Calculations on V3PdCd8 (P4/mmm, tetragonal) with PBE (remark: not the ground state) yield a mean atomic volume of 19.4 A^3/atom.
Calculations on ZnScGaO4 (R3m, rhombohedral) with PBEsol yield a mean atomic volume of 11.3 A^3/atom.
Calculations on LuScAl2O6 (P21/c, monoclinic) with PBEsol yield a computed direct gap Eg,dir of 3.078 eV.
With PBE, we obtain for ZrSi2O6 (C2, monoclinic) (+2.4% uniaxial strain along [010]) a computed direct gap Eg,dir of 5.503 eV.
Calculations on Sn2Sc2SeTe4 (Cm, monoclinic) with PBEsol yield a CBM effective mass of 0.69 m₀.
Calculations on InSe (I4/mcm, tetragonal) (on the lattice of InTe) with PBE yield a min. optical phonon freq. at Γ (imag. as negative) of -41.39 cm⁻¹.
With GW (G0W0 from PBE), we obtain for 2H-AlN a computed direct gap Eg,dir of 5.498 eV. In the lab, it shows a band gap of 6.28 eV.
Calculations on WC-type MoN (P-6m2, hexagonal) with optB88-vdW yield a mean atomic volume of 10.3 A^3/atom. Experimentally, MoN (P63mc) has a volume of 10.01 Å³/atom (diffraction).